Computed values

formula, symmetry, case, method, remark, result, experimental value
InAg2Ni, I4/mmm, -, HISS, -, lowest optical phonon at the zone centre (negative if imaginary) 80.00 cm⁻¹, -
Cu2ZnGeTe4, I-4, "-1.5% biaxial strain in the (001) plane, other dimensions held", MACE-MPA-0 (machine-learned potential), -, lowest optical phonon at the zone centre (negative if imaginary) 50.37 cm⁻¹, -
SnZnPb2S4, Pmm2, -, PET-OMAD-S (machine-learned potential), -, lowest optical phonon at the zone centre (negative if imaginary) -121.4 cm⁻¹, -
Al2MoTi3, P-3m1, -, EAM (force field), -, lowest optical phonon at the zone centre (negative if imaginary) 100.9 cm⁻¹, -
Co4Ni3Ge2, P-3m1, -, PBEsol, -, lowest optical phonon at the zone centre (negative if imaginary) 80.50 cm⁻¹, -
zinc-blende ZnSe, F-43m, +0.75% uniaxial strain along [110], r2SCAN, -, lowest optical phonon at the zone centre (negative if imaginary) 202.6 cm⁻¹; mean electronic relative permittivity 6.412; long-wavelength refractive index (mean over directions) 2.532, "unstrained ZnSe (F-43m): electronic permittivity 5.9, refractive index 2.44 (in the infrared)"
MnCu3, R-3m, -, r2SCAN, not the ground state, lowest optical phonon at the zone centre (negative if imaginary) -33.75 cm⁻¹, -
Zn2CdBeTe4, Cm, -, PBEsol, -, lowest optical phonon at the zone centre (negative if imaginary) 36.57 cm⁻¹; mean electronic relative permittivity 8.644; long-wavelength refractive index (mean over directions) 2.940, -
Bi2LuK3O8, P-3m1, -, PBEsol, -, lowest optical phonon at the zone centre (negative if imaginary) -79.77 cm⁻¹; mean electronic relative permittivity 4.353; long-wavelength refractive index (mean over directions) 2.086, -
CdAgCaSi2, I-4m2, -, HISS, -, lowest optical phonon at the zone centre (negative if imaginary) 85.06 cm⁻¹, -
Al2InYN4, I-4, (001)-plane biaxial strain: +4.5%, PET-OMAD-S+D3(BJ) (machine-learned potential), -, lowest optical phonon at the zone centre (negative if imaginary) 151.3 cm⁻¹, -
ordered Sn0.4Si0.2Ge0.4, R3m, at 6 GPa, PET-OMat-S (machine-learned potential), -, lowest optical phonon at the zone centre (negative if imaginary) 18.67 cm⁻¹, -